Calculated properties

formula	space group	case	method	remark	result	expt.
LiBe3AlO5	R3m, #160	-	DFT (r2SCAN)	-	density 3.20 g/cm³; energy above competing phases 19 meV/atom; cohesive energy 6.03 eV/atom	-
MnTiO2F2	I4_1md, #109	-	a study of an altermagnet's splitting in HSE06 (with r2SCAN+U's k-mesh correction)	from a coarse k-mesh	mean altermagnetic splitting in HSE06 0.078 eV	-
ScHf3N5	Cm	-	r2SCAN+rVV10	-	formation energy -2.0 eV per atom	-
MnTi(BO3)2	R-3	-	r2SCAN+U	-	lesser of the donor's d share of the valence edge and the acceptor's d share of the conduction edge 52 %	-
BiSnSbO6	P312, #149	-	DFT (r2SCAN)	-	formation energy -1.6 eV per atom	-
Y2NiIr6	R-3m	-	DFT (r2SCAN)	-	volume 17 Å³ per atom	-
Na4Ga3As3O2	P3m1	no spin	DFT (r2SCAN)	-	density 4.13 g/cm³; cohesive energy 3.27 eV/atom	-
RbTlS	P6_3/mmc, #194	-	hybrid DFT (HSE06)	-	calculated band gap 2.2 eV	-
La3Mn2I	P-62m	-	DFT (PBE)	-	density 5.74 g/cm³; energy above competing phases 524 meV/atom; cohesive energy 3.48 eV/atom; states at Fermi level 1.52 per eV per atom	-
ordered BaZr0.5Ti0.5O3	P4mm, #99	-	hybrid DFT (HSE06)	-	volume 14 Å³ per atom	-
Y7Rh5Te8	Amm2, #38	-	r2SCAN+rVV10	-	volume 26 Å³ per atom	-
FeTaV2O8	P2/m, #10	double counting: following, kelvin: 600	PBEsol+DMFT at 600 K	-	magnetic ions' share of the states at the poorer edge of that gap 77 %	-
potassium diselenide	P-62m, #189	-	DFT (r2SCAN)	-	electronic permittivity by r2SCAN 3.34	-
Rb3GdF6	P21/c	-	DFT (r2SCAN)	the magnetic order is undecided	largest atomic moment 6.84 μB; magnetisation 0.38 T; lead of parallel spins over the best other order 0.0 meV per magnetic atom	-
LiCrO2	Fd-3m	-	DFT (r2SCAN)	-	volume 9 Å³ per atom	LiCrO2 (R-3m): volume 8.76 Å³/atom (diffraction)
Li7Ag5S6	P1, #1	-	hybrid DFT (HSE06)	-	calculated band gap 2.7 eV	-